Formula & Symmetry & Case & experimental value & Theory & Remark & Highest zone-center phonon [cm-1] \\
\hline
ScCu₂Si₂ & I4/mmm & - & - & PET-OMAD-S (machine-learned potential) & without LO-TO splitting & 519 \\
Lu3InC & Pm-3m & - & - & PET-OMAD-S (machine-learned potential) & without LO-TO splitting & 388 \\
zinc-blende GaAs & F4̄3m & +2.25% shear strain between [110] and [001] & unstrained GaAs (F-43m): highest zone-centre phonon = 267.5 cm⁻¹ (zone-centre TO phonon) & DFT (PBEsol) & without LO-TO splitting & 270 \\
delafossite CuGaO2 & R-3m & at 10 GPa & CuGaO2 (rhombohedral delafossite, R-3m) at ambient pressure: highest zone-centre phonon = 729 cm⁻¹ (Raman spectroscopy) & DFT (PBEsol) & without LO-TO splitting & 753 \\
ordered Sc₀.₅In₀.₅N & R3̄m & - & - & MACE-MPA-0 (machine-learned potential) & without LO-TO splitting & 495 \\
wurtzite GaN & - & - & highest zone-centre phonon = 692 cm⁻¹ (300 K, inelastic x-ray scattering) & PET-OMAD-S (machine-learned potential) & without LO-TO splitting & 674 \\
NbVSi & P3m1 & - & - & DFT (PBEsol) & without LO-TO splitting & 420 \\
In3AlSb4 & P-43m & - & - & PET-OMAD-S (machine-learned potential) & without LO-TO splitting & 285 \\
tetragonal Pt₂Si & - & +1.5% biaxial strain in the (001) plane & - & revPBE & without LO-TO splitting & 304 \\
HfZr₂N₃ & P3̄m1 & - & - & SevenNet-0 (machine-learned potential) & without LO-TO splitting & 489 \\
orthorhombic FeSe₂ & - & +1.2% biaxial strain in the (100) plane & - & DFT (PBEsol) & without LO-TO splitting & 318 \\
AlB2-type HfB2 & P6/mmm & at 10 GPa & - & DFT (PBEsol) & without LO-TO splitting & 860 \\